DFT results

NbBiPb₂O₆ in C2/m by OFR2 -> volume 14.9 Å³/atom
Pd₃Ti in I4/mmm by DFT-PBEsol -> volume 14.5 Å³/atom; vs observed: Pd3Ti (Pm-3m): volume = 13.94 Å³/atom (diffraction)
Hg₃Ir₄Si in I4/mmm by optB88-vdW -> volume 16.7 Å³/atom
NbAlSr₂O₆ in Fm3̄m, under biaxial strain of -1.5% in the (001) plane by PET-OMat-S (machine-learned potential) -> volume 12.0 Å³/atom
MnH₂ in I4/mmm by DFT-PBEsol (remark: not the ground state) -> volume 5.7 Å³/atom
ordered Mg₃PdAl₀.₅Ga₀.₅ in Pmm2, uniaxially strained by +0.5% along [010] by SevenNet-0 (machine-learned potential) (remark: doubtful: it relaxed to a cell whose proportions differ from the given one's by over 8%) -> volume 19.5 Å³/atom
Co₂Pu in Fd3̄m by DFT-PBEsol (remark: doubtful) -> volume 13.8 Å³/atom; vs observed: volume = 14.55 Å³/atom (diffraction)
Mg2RuAl in P63/mmc by DFT (r2SCAN) -> volume 17.5 Å³/atom
SnMgAg₂S₄ in I4̄2m by DFT-PBEsol -> volume 23.3 Å³/atom
PtSrSbAs in P1̄ by DFT-PBEsol -> volume 24.0 Å³/atom
GaZn₂Y in Cmcm by PET-OMat-S (machine-learned potential) -> volume 18.6 Å³/atom
AlInS₃ in P6₃/mmc, under biaxial strain of +1% in the (101̄0) plane by DFT-PBEsol -> volume 20.6 Å³/atom
Ni₂UB₂C in I4/mmm by N12 -> volume 10.4 Å³/atom
cubic GeTe by DFT-PBEsol -> volume 25.6 Å³/atom; vs observed: volume = 26.81 Å³/atom (diffraction)
Ba2CaTaO6 in C2/m, +1% biaxial strain in the (001) plane by MS1 -> volume 15.8 Å³/atom
PtCr in P4/mmm by SOGGA -> volume 13.3 Å³/atom
Ni₂FeTa in P4/mmm by DFT-PBEsol -> volume 11.8 Å³/atom
LiO₈ in Cm by DFT (r2SCAN) -> volume 10.2 Å³/atom
ZrHf₂SiC₄ in P3m1, P3m1-type order, 10% pairs of dissimilar atoms by hybrid DFT (HSE06) -> volume 14.6 Å³/atom
SrAuAs in P-6m2 by PET-OMAD-S (machine-learned potential) -> volume 24.3 Å³/atom
MoCr4Mg in F-43m by optPBE-vdW -> volume 13.3 Å³/atom
ordered GaAsSe₁.₅Te₁.₅ in P2/m, uniaxially strained by +0.5% along [010] by DFT-PBEsol -> volume 24.1 Å³/atom
ordered Cd₀.₂₅Hg₀.₂₅Zn₀.₅Te in Cm, under biaxial strain of +0.5% in the (001) plane by DFT-PBEsol -> volume 31.2 Å³/atom
MgLi₄P₂ in R3̄m by DFT (r2SCAN) -> volume 18.9 Å³/atom